First-principles data

When Ta18Pt2AlSb3 in P-3 is calculated with r2SCAN+rVV10, the volume per atom is 17.7 Å^3/atom. When CaPt3O7 in R-3 is calculated with r²SCAN, the formation energy from the elements is -1.08 eV per atom. We ran HSE on Na2SrS2 in P-3m1 and found that its calculated bandgap energy is 3.95 eV. When Ir2Pt3P10 in Pc is calculated with r²SCAN, the theoretical density is 9.12 g cm⁻³, the E_hull (compound itself excluded from the hull) is 9 meV atom⁻¹ and the crystal binding energy relative to isolated atoms is 5.14 eV per atom. We ran r²SCAN on Mg5Al6O14 in P-1 and found that its theoretical density is 3.61 g cm⁻³, its E_hull (compound itself excluded from the hull) is 50 meV atom⁻¹ and its crystal binding energy relative to isolated atoms is 5.95 eV per atom. We ran strained cells' stresses (r2SCAN+rVV10) on Mg3SbAs in P3m1 (temperature: 600, bands: hse06, carriers: electrons, doping: 19) and found that its P-wave modulus M as provided to AMSET is 72 GPa. We ran r²SCAN on Zr3B4N in P-6m2 (spin-orbit: if heavy) and found that its phonon-limited resistivity along the most conductive direction at 300 K is 22.86 uOhm cm, its ratio of the resistivity along the least conductive direction to that along the most conductive is 1.11, its Ziman resistivity ρ_e-ph at T = 77 K (r²SCAN plus SOC correction, if any) is 1.61 uOhm cm, its r2SCAN phonon-limited temperature coefficient of resistivity α at 300 K with any correction for spin-orbit coupling is 0.466 % per K, its Drude relaxation time at 300 K (r2SCAN, with any spin-orbit correction) is 16.9 fs and its bare plasma frequency from the r2SCAN functional, after any correction for spin-orbit effects is 3.50 eV. When Be2Ga2SnO7 in Cmc21 is calculated with HSE, the calculated bandgap energy is 4.13 eV. When LiBaMgInTe3 in R3m is calculated with r2SCAN+rVV10, the volume per atom is 33.9 Å^3/atom. We ran HSE on Al2Rh4O9 in P-3c1 and found that its volume per atom is 9.8 Å^3/atom. When ZrSnSi2Se6 in C2 is calculated with HSE, the calculated smallest valence-to-conduction band separation at the same k-point is 1.81 eV. When antimony telluride iodide in C2/m is calculated with r2SCAN+rVV10, the formation energy from the elements is -0.26 eV per atom. Measurements on SbTeI (C2/m) find a formation enthalpy of -55.9 kJ/mol (at 298 K, by electromotive force measurements). We ran r²SCAN on ordered MgTe0.75S0.25 in P3m1 and found that its high-frequency dielectric constant is 4.75. When Zn2GaAsS2 in Cmc21 (carriers: electrons) is calculated with a thermal average over PBEsol's bands (fitted to HSE06's), the electron conductivity effective mass (HSE06) is 0.163 m_e. When CoAl(BO3)2 in R-3 (temperature: 300, grain: 20, mass of: Al, mass: 69.7) is calculated with Boltzmann equation in r2SCAN+U, with Al's mass set to 69.7, the directionally averaged κ_L at 300 K from the r2SCAN+U phonon BTE with one element's mass altered is 37.16 W/(m·K), the phonon thermal conductivity κ_ph in the best heat-conducting direction at 300 K with the mass of one atomic species altered (Boltzmann transport, r2SCAN with a Hubbard U correction) is 38.80 W/(m·K), the lowest directional κ_L at 300 K (r2SCAN+U, phonon BTE, one element's mass altered) is 33.90 W/(m·K), the lattice thermal conductivity anisotropy ratio κ_max/κ_min at 300 K (BTE, r2SCAN+U, one element's mass changed) is 1.14, the isotopically pure κ_lat at 300 K (orientational average, phonon BTE, r²SCAN+U, mass substitution on one element) is 37.50 W/(m·K) and the r2SCAN+U BTE mode-averaged phonon linewidth normalized by frequency at 300 K with mass substitution on one element is 0.70 %. We ran r²SCAN on tricobalt boride in Cmcm and found that its shear modulus is 108 GPa and its Young's modulus is 282 GPa. Experiment gives Co3B (amorphous) a Young's modulus of 176.5 GPa (293 K). When the (10-13) surface of In2AlF9 in P321 is calculated with r²SCAN, the E_vac − E_VBM is 8.84 eV. When cadmium germanium diarsenide in Pna2_1 (wavelength: 850, thickness: 800, diameter: 10, bias: 2.8, gap: HSE06, bands: hse06) is calculated with HSE06, with r2SCAN's spin-orbit correction, the calculated band gap energy E_g of the photodiode material is 0.60 eV. We ran r²SCAN on TaV5C4 in C2/m and found that its volume per atom is 10.8 Å^3/atom. When LiBaGa3N4 in P2/m is calculated with r²SCAN, the theoretical density is 5.91 g cm⁻³, the E_hull (compound itself excluded from the hull) is 41 meV atom⁻¹ and the crystal binding energy relative to isolated atoms is 4.11 eV per atom. When Co3GeSi5 in Imm2 is calculated with r²SCAN, the theoretical density is 5.61 g cm⁻³, the E_hull (compound itself excluded from the hull) is 57 meV atom⁻¹, the crystal binding energy relative to isolated atoms is 4.90 eV per atom and the D(E_F) is 0.32 per eV per atom. When YHf3O3N3 in R-3 is calculated with r²SCAN, the formation energy from the elements is -2.76 eV per atom. We ran r²SCAN on Cu2B2Se3S in C2 and found that its electronic contribution to the dielectric constant from r2SCAN is 8.61. We ran linear response in r2SCAN on Nb5NiAl2 in I4/mcm (spin-orbit: if heavy) and found that its electron-phonon coupling strength from r²SCAN with any correction for spin-orbit interaction is 0.51.